Compound; Symmetry; Theory; Result; measured
BaCdSbH; P4/nmm; r²SCAN+rVV10; "rate of change of the band gap with pressure -134 meV/GPa; calculated band gap volume deformation potential 4.45 eV; calculated slope of the minimum direct gap vs. ln(V/V0) 4.45 eV; bulk modulus under hydrostatic loading 33.1 GPa"; -
La3O3Se; R-3; r2SCAN meta-GGA; "rate of change of the band gap with pressure 17.6 meV/GPa; calculated band gap volume deformation potential -1.48 eV; calculated slope of the minimum direct gap vs. ln(V/V0) -0.93 eV; bulk modulus under hydrostatic loading 83.7 GPa"; -
monoclinic Na2Ti3O7; P21/m; r2SCAN meta-GGA; "rate of change of the band gap with pressure 17.9 meV/GPa; calculated band gap volume deformation potential -1.81 eV; calculated slope of the minimum direct gap vs. ln(V/V0) -1.73 eV; bulk modulus under hydrostatic loading 101 GPa"; -
monoclinic V2O3(SeO4)2; C2/c; r2SCAN meta-GGA; "rate of change of the band gap with pressure 59.3 meV/GPa; calculated band gap volume deformation potential -1.80 eV; calculated slope of the minimum direct gap vs. ln(V/V0) -1.81 eV; bulk modulus under hydrostatic loading 30.3 GPa"; -
K2Pt(NO2)4Br2; P21/c; r2SCAN meta-GGA; "rate of change of the band gap with pressure -25.5 meV/GPa; calculated band gap volume deformation potential 0.47 eV; calculated slope of the minimum direct gap vs. ln(V/V0) -0.12 eV; bulk modulus under hydrostatic loading 18.5 GPa"; -
tetragonal C12H16AgClN4O6; P-421c; r²SCAN+rVV10; "rate of change of the band gap with pressure -20.9 meV/GPa; calculated band gap volume deformation potential 0.28 eV; calculated slope of the minimum direct gap vs. ln(V/V0) 0.16 eV; bulk modulus under hydrostatic loading 13.6 GPa"; -
tetragonal K3ZnH5; I4/mcm; r2SCAN meta-GGA; "rate of change of the band gap with pressure -11.1 meV/GPa; calculated band gap volume deformation potential 0.20 eV; calculated slope of the minimum direct gap vs. ln(V/V0) 0.00 eV; bulk modulus under hydrostatic loading 18.0 GPa"; -
trigonal LaY(PO4)2; P-3m1; r2SCAN meta-GGA; "rate of change of the band gap with pressure 62.3 meV/GPa; calculated band gap volume deformation potential -6.88 eV; calculated slope of the minimum direct gap vs. ln(V/V0) -6.95 eV; bulk modulus under hydrostatic loading 110 GPa"; -
thortveitite (Sc2Si2O7); C2/m; r2SCAN meta-GGA; "rate of change of the band gap with pressure 28.2 meV/GPa; calculated band gap volume deformation potential -4.81 eV; calculated slope of the minimum direct gap vs. ln(V/V0) -5.60 eV; bulk modulus under hydrostatic loading 171 GPa"; -
rhombohedral NaSn2(AsO4)3; R-3c; r2SCAN meta-GGA; "rate of change of the band gap with pressure 84.0 meV/GPa; calculated band gap volume deformation potential -8.05 eV; calculated slope of the minimum direct gap vs. ln(V/V0) -8.05 eV; bulk modulus under hydrostatic loading 95.8 GPa"; -
monoclinic Y2O3; C2/m; r2SCAN meta-GGA; "rate of change of the band gap with pressure 13.6 meV/GPa; calculated band gap volume deformation potential -2.06 eV; calculated slope of the minimum direct gap vs. ln(V/V0) -2.07 eV; bulk modulus under hydrostatic loading 152 GPa"; bulk modulus 155 GPa (powder, pressure-volume equation of state)
C26H14F4I2N6; P-1; r²SCAN+rVV10; "rate of change of the band gap with pressure -48.4 meV/GPa; calculated band gap volume deformation potential 0.55 eV; calculated slope of the minimum direct gap vs. ln(V/V0) 0.74 eV; bulk modulus under hydrostatic loading 11.3 GPa"; -
CaTaBO5; C2/c; r2SCAN meta-GGA; "rate of change of the band gap with pressure 13.7 meV/GPa; calculated band gap volume deformation potential -2.15 eV; calculated slope of the minimum direct gap vs. ln(V/V0) -1.56 eV; bulk modulus under hydrostatic loading 157 GPa"; -
CaV4O9; P4/n; r²SCAN+U; "rate of change of the band gap with pressure -21.1 meV/GPa; calculated band gap volume deformation potential 1.07 eV; calculated slope of the minimum direct gap vs. ln(V/V0) 1.05 eV; volume dependence of the magnetic moment, ∂ln m/∂ln V 0.17; bulk modulus under hydrostatic loading 50.7 GPa"; -
SnS2; I-42d; r²SCAN+rVV10; "rate of change of the band gap with pressure -144 meV/GPa; calculated band gap volume deformation potential 2.18 eV; calculated slope of the minimum direct gap vs. ln(V/V0) 2.18 eV; bulk modulus under hydrostatic loading 15.1 GPa"; SnS2 (berndtite, P-3m1): bulk modulus 29 GPa (single crystal, linear P-V fit to 5 GPa, static compression)
monoclinic La2MnTiO6; P21/c; r²SCAN+U; "rate of change of the band gap with pressure -36.3 meV/GPa; calculated band gap volume deformation potential 5.75 eV; calculated slope of the minimum direct gap vs. ln(V/V0) 5.87 eV; volume dependence of the magnetic moment, ∂ln m/∂ln V 0.10; bulk modulus under hydrostatic loading 158 GPa"; -
monoclinic Mg2ZnNiO4; P2/m; r²SCAN+U; "rate of change of the band gap with pressure 36.6 meV/GPa; calculated band gap volume deformation potential -6.73 eV; calculated slope of the minimum direct gap vs. ln(V/V0) -7.00 eV; volume dependence of the magnetic moment, ∂ln m/∂ln V -0.01; bulk modulus under hydrostatic loading 184 GPa"; -
AgAs2O6; C2/m; r2SCAN meta-GGA; "rate of change of the band gap with pressure -5.5 meV/GPa; calculated band gap volume deformation potential 0.68 eV; calculated slope of the minimum direct gap vs. ln(V/V0) 0.35 eV; volume dependence of the magnetic moment, ∂ln m/∂ln V -0.47; bulk modulus under hydrostatic loading 124 GPa"; -
monoclinic K6Si2OS6; P21/c; r²SCAN+rVV10; "rate of change of the band gap with pressure 179 meV/GPa; calculated band gap volume deformation potential -4.47 eV; calculated slope of the minimum direct gap vs. ln(V/V0) -4.47 eV; bulk modulus under hydrostatic loading 24.9 GPa"; -
monoclinic AgMgZnF6; C2/c; r2SCAN meta-GGA; "rate of change of the band gap with pressure -35.7 meV/GPa; calculated band gap volume deformation potential 2.51 eV; calculated slope of the minimum direct gap vs. ln(V/V0) 2.47 eV; volume dependence of the magnetic moment, ∂ln m/∂ln V 0.09; bulk modulus under hydrostatic loading 70.3 GPa"; -
wurtzite MnO; P63mc; r²SCAN+U; "rate of change of the band gap with pressure -2.3 meV/GPa; calculated band gap volume deformation potential 0.27 eV; calculated slope of the minimum direct gap vs. ln(V/V0) 0.31 eV; volume dependence of the magnetic moment, ∂ln m/∂ln V 0.16; bulk modulus under hydrostatic loading 116 GPa"; MnO (manganosite, Fm-3m): bulk modulus 144 GPa (isothermal, static compression)
rhombohedral CsZn2(BO3)Cl2; R32; r2SCAN meta-GGA; "rate of change of the band gap with pressure 72.0 meV/GPa; calculated band gap volume deformation potential -2.22 eV; calculated slope of the minimum direct gap vs. ln(V/V0) -1.86 eV; bulk modulus under hydrostatic loading 30.9 GPa"; -
monoclinic NbBrCl3; C2/m; r²SCAN+rVV10; "rate of change of the band gap with pressure -43.1 meV/GPa; calculated band gap volume deformation potential 0.68 eV; calculated slope of the minimum direct gap vs. ln(V/V0) 0.57 eV; bulk modulus under hydrostatic loading 15.7 GPa"; -
RbCuO; I4/mmm; r2SCAN meta-GGA; "rate of change of the band gap with pressure 46.3 meV/GPa; calculated band gap volume deformation potential -1.43 eV; calculated slope of the minimum direct gap vs. ln(V/V0) -1.50 eV; bulk modulus under hydrostatic loading 30.9 GPa"; -
monoclinic Ba2Ag(PO4)2; C2/m; r2SCAN meta-GGA; "rate of change of the band gap with pressure 7.0 meV/GPa; calculated band gap volume deformation potential -0.43 eV; calculated slope of the minimum direct gap vs. ln(V/V0) -0.63 eV; volume dependence of the magnetic moment, ∂ln m/∂ln V 0.08; bulk modulus under hydrostatic loading 61.8 GPa"; -
orthorhombic ScInS3; Cmc21; r²SCAN+rVV10; "rate of change of the band gap with pressure -84.5 meV/GPa; calculated band gap volume deformation potential 2.95 eV; calculated slope of the minimum direct gap vs. ln(V/V0) 2.46 eV; bulk modulus under hydrostatic loading 34.9 GPa"; -
orthorhombic Sr11InP9; Iba2; r²SCAN+rVV10; "rate of change of the band gap with pressure -28.6 meV/GPa; calculated band gap volume deformation potential 1.26 eV; bulk modulus under hydrostatic loading 44.0 GPa"; -
hexagonal CaLa4Si3O13; P63; r2SCAN meta-GGA; "rate of change of the band gap with pressure 45.7 meV/GPa; calculated band gap volume deformation potential -5.55 eV; calculated slope of the minimum direct gap vs. ln(V/V0) -5.55 eV; bulk modulus under hydrostatic loading 121 GPa"; -
monoclinic CaCuGeO4·H2O; P21/c; r2SCAN meta-GGA; "rate of change of the band gap with pressure 10.5 meV/GPa; calculated band gap volume deformation potential -0.88 eV; calculated slope of the minimum direct gap vs. ln(V/V0) -1.26 eV; volume dependence of the magnetic moment, ∂ln m/∂ln V -0.05; bulk modulus under hydrostatic loading 83.8 GPa"; -
triclinic C10H22O4SeSn2; P-1; r²SCAN+rVV10; "rate of change of the band gap with pressure -16.0 meV/GPa; calculated band gap volume deformation potential 0.19 eV; calculated slope of the minimum direct gap vs. ln(V/V0) 0.17 eV; bulk modulus under hydrostatic loading 11.8 GPa"; -
wurtzite InSb; -; r²SCAN+rVV10; "rate of change of the band gap with pressure 127 meV/GPa; calculated band gap volume deformation potential -5.78 eV; calculated slope of the minimum direct gap vs. ln(V/V0) -5.78 eV; bulk modulus under hydrostatic loading 45.4 GPa"; InSb (zincblende, F-43m): pressure slope of the gap 160 meV/GPa (300 K), bulk modulus 47.4 GPa
β-NaFeO2-type MgSiN2; -; r2SCAN meta-GGA; "rate of change of the band gap with pressure 50.7 meV/GPa; calculated band gap volume deformation potential -9.45 eV; calculated slope of the minimum direct gap vs. ln(V/V0) -9.88 eV; bulk modulus under hydrostatic loading 186 GPa"; bulk modulus 184 GPa (powder)